First-principles data

AlGaNb₂Sb₂ in P4̄m2, No. 115 | PET-OMat-S (machine-learned potential) | formation energy per atom -0.24 eV atom⁻¹
Cd5S3Te2 in C2 | MVS | conduction-band effective mass 0.17 m_0
AsGa₄NP₂ in Pm, No. 6 | r²SCAN | a 6.097 Å | unit-cell edge length b 3.715 Å | c 6.459 Å | crystallographic density Dx 4.879 g/cm³ | mean nearest-neighbour (NN) spacing 2.176 Å | β (conventional cell) 90.34 degrees
NiPRh in P4/nmm, No. 129 | PBEsol+DMFT | highest long-lived on-site d-electron moment in the paramagnetic (PM) phase 0.025 μ_B | largest unscreened (instantaneous) d-shell local moment 1.188 μ_B | mass enhancement factor 1.145
Ag₂CuZr in I4̄m2, No. 119 | GGA-PBEsol (remark: without LO-TO splitting) | maximum zone-center phonon frequency (no LO-TO splitting) 197 1/cm
CaCu2GeS4 in I222 | PBEsol+D3(BJ) | conduction-band effective mass 0.21 m_0
Cu₂RuW in I4/mmm, No. 139 | GGA-PBEsol | bulk modulus K 251 GPa
Pt2Si in I4/mmm | GGA-PBEsol | atomic volume 15.3 Å³/atom; vs measured: volume 15.49 Å³/atom (diffraction)